Computed values

We ran MS-PBEl on Fe₄IrGa₅ (P4/mmm, no. 123) and found that its magnetic moment is 0.3 μ_B/atom.
When Yb₂NiPdSb₂ (P4̄m2, no. 115) is calculated with AM05 (remark: 4f moments left out), the magnetic moment is 0.0 μ_B/atom.
We ran HSE06 on Cr₂PdTe₆ (P3̄1m, no. 162) and found that its magnetic moment is 0.6 μ_B/atom.
When VSn2PtS8 (P-3m1) (spins alternating (10-10) planes) is calculated with rev-vdW-DF2, the magnetic moment is 0.0 μ_B/atom.
When MnPd (P4/mmm, no. 123) is calculated with LDA (remark: not the ground state), the magnetic moment is 2.1 μ_B/atom.
When Rb₄IrO₄ (C2/m, no. 12) is calculated with vdW-DF-cx, the magnetic moment is 0.3 μ_B/atom.
When Nb₂MnCu₉ (P4/mmm, no. 123) is calculated with HSE06 (remark: not the ground state), the magnetic moment is 0.8 μ_B/atom.
When Fe₂PtCu₈ (C2/m, no. 12) is calculated with TM, the magnetic moment is 0.5 μ_B/atom.
We ran PBEsol on Mo₅Fe₃Ni₂ (Cm, no. 8) (10 GPa) and found that its magnetic moment is 0.1 μ_B/atom.
When Mg₇MnO₈ (P4/mmm, no. 123) (uniaxial strain ∥ [110]: +1%) is calculated with LDA+U, the magnetic moment is 0.3 μ_B/atom.
When Fe2TlTe3 (Cmcm) is calculated with r2SCAN, the magnetic moment is 1.0 μ_B/atom.
When BaCoC₂O₆ (R3̄m, no. 166) is calculated with r2SCAN, the magnetic moment is 0.3 μ_B/atom.
When CuRhF6 (R-3) is calculated with HSE06, the magnetic moment is 0.2 μ_B/atom.
We ran PBEsol on Rh3Co13 (Cmm2) (-2% biaxial strain in the (010) plane) and found that its magnetic moment is 1.4 μ_B/atom.
We ran PBEsol on Co8InGeAl6 (Fmmm) and found that its magnetic moment is 0.1 μ_B/atom.
We ran HSE06 on MnNbZn₆ (P4/mmm, no. 123) and found that its magnetic moment is 0.4 μ_B/atom.
We ran HSE06 on FeZnPb₂O₆ (R3, no. 146) (uniaxial strain ∥ [0001]: +1.5%) and found that its magnetic moment is 0.4 μ_B/atom.
We ran LDA on NiAu (R3̄m, no. 166) (using the PdAu cell parameters) and found that its magnetic moment is 0.2 μ_B/atom.
We ran optB86b-vdW on Co₆PtGe₄ (P3m1, no. 156) and found that its magnetic moment is 0.3 μ_B/atom.
We ran N12 on SrYFe₂O₅ (P4/mmm, no. 123) and found that its magnetic moment is 0.7 μ_B/atom.
We ran OFR2 on HfNb₅CrN₇ (I4mm, no. 107) and found that its magnetic moment is 0.2 μ_B/atom.
We ran PBEsol on TiWCo₅RuAl₄ (Pmmm, no. 47) and found that its magnetic moment is 0.2 μ_B/atom.
We ran r2SCAN on MnFeCo₂Ni (Fmm2, no. 42) (+2.4% isotropic strain within the (001) plane) and found that its magnetic moment is 2.0 μ_B/atom.
When Ba₂Cu₂Cr₂TeS₅ (Pm, no. 6) is calculated with LDA, the magnetic moment is 0.5 μ_B/atom.
When HfZrCo₂Cu₂Zn₂ (P4̄m2, no. 115) is calculated with r2SCAN, the magnetic moment is 0.4 μ_B/atom.
When NbVI6 (P-31m) (+1.5% uniaxial strain along [11-20]) is calculated with LDA, the magnetic moment is 0.4 μ_B/atom.
We ran r2SCAN+rVV10 on cadmium ferrite (CdFe₂O₄) (Imma, no. 74) and found that its magnetic moment is 0.0 μ_B/atom.
We ran SCAN+rVV10 on LaMnP2 (R-3m) and found that its magnetic moment is 0.9 μ_B/atom.
When PuGa (Pm3̄m, no. 221) is calculated with WC, the magnetic moment is 2.8 μ_B/atom.
We ran HSE06 on hcp cobalt (uniaxial strain ∥ [11̄00]: -1.6%) and found that its magnetic moment is 1.8 μ_B/atom. When unstrained Co (P63/mmc) is measured, the saturation moment per atom is 1.72 μB (single crystal, Magnetization curves down to 2.4 K).
When MoAu₅ (Cmmm, no. 65) is calculated with PBEsol (remark: not the ground state), the magnetic moment is 0.3 μ_B/atom.
We ran MS1 on PdNi₆Co₂In₃ (P3m1, no. 156) and found that its magnetic moment is 0.4 μ_B/atom.